Simulation summary

Q: What does GGA-PBEsol give for Cd3GeO (Pm-3m)?
A: The cell volume per atom is 19 Å^3/atom.

Q: What does GGA-PBEsol give for Ba2PbRuS6 (P4/mmm, No. 123)?
A: The cell volume per atom is 24 Å^3/atom.

Task: estimate the SevenNet-0 (machine-learned potential) result for theta-Al2Cu (+1.2% biaxial strain parallel to (100)).
Answer: cell volume per atom 15 Å^3/atom
Experiment gives unstrained Al2Cu (I4/mcm) a volume of 14.96 Å³/atom (diffraction).

Task: estimate the r²SCAN result for BiLi6O8Ta (Fmm2, No. 42).
Answer: cell volume per atom 10 Å^3/atom

Q: What does GGA-PBEsol give for Nb6CuAsP (P-6) (+1.2% biaxial strain in the (0001) plane)?
A: The cell volume per atom is 16 Å^3/atom.

Task: estimate the LDA result for CoWAs2 (P63/mmc).
Answer: cell volume per atom 15 Å^3/atom

Q: What does rSCAN give for Ba2LaO6Sb (R-3, No. 148) (-1% biaxial strain parallel to (0001))?
A: The cell volume per atom is 16 Å^3/atom.

Q: What does GGA-PBEsol give for ZrRhAu (I4mm)?
A: The cell volume per atom is 17 Å^3/atom.